compound, symmetry, case, lab value, theory, remark, result
WReS4, #164, -, -, GGA-PBEsol, doubtful, N(E) within ~0.4 eV of EF 0.442 states/eV per atom
LiMnVF6, P42nm, -, -, r²SCAN, -, N(E) within ~0.4 eV of EF 0.371 states/eV per atom; spin polarisation of the electronic states near the Fermi level 100 %; maximum local spin moment 4.575 μ_B
GaAl2Br9, P-3m1, -, -, GGA-PBE, doubtful, N(E) within ~0.4 eV of EF 0.317 states/eV per atom
RuPtNi2Al8, C2, +3.38% shear strain between [010] and [100], -, GGA-PBEsol, -, N(E) within ~0.4 eV of EF 0.453 states/eV per atom
LaCeRu2Sn2, #187, -, -, GGA-PBEsol, -, N(E) within ~0.4 eV of EF 1.166 states/eV per atom
LiAgO, #160, -, -, DFT-LDA, -, N(E) within ~0.4 eV of EF 0.475 states/eV per atom
CaCd2, #191, -, -, DFT-LDA, -, N(E) within ~0.4 eV of EF 0.544 states/eV per atom
Mn2PtPd, Pmmm, -, "Mn2PtPd (L1_0 (CuAu-I type), Pt/Pd disordered, P4/mmm): ordered moment 4.093 μB (for Mn, 296 K, neutron powder diffraction)", r²SCAN, -, N(E) within ~0.4 eV of EF 0.314 states/eV per atom; maximum local spin moment 4.085 μ_B
cubic palladium diselenide, -, -, -, DFT-LDA, -, N(E) within ~0.4 eV of EF 0.580 states/eV per atom
WC2SiO8, #6, -, -, WC, "doubtful: a missing or small moment may come from starting with too little spin, or none", N(E) within ~0.4 eV of EF 0.180 states/eV per atom
Mn2SbCl, #99, -, -, vdW-DF-cx, doubtful, N(E) within ~0.4 eV of EF 0.433 states/eV per atom
TiTaNb2Co8, #160, biaxially strained by +1.5% in the (0001) plane, -, r²SCAN, -, N(E) within ~0.4 eV of EF 1.390 states/eV per atom; E(ε) − E(0) 7.818 meV per atom; direction-averaged in-plane stress σip (positive for tension) 6.921 GPa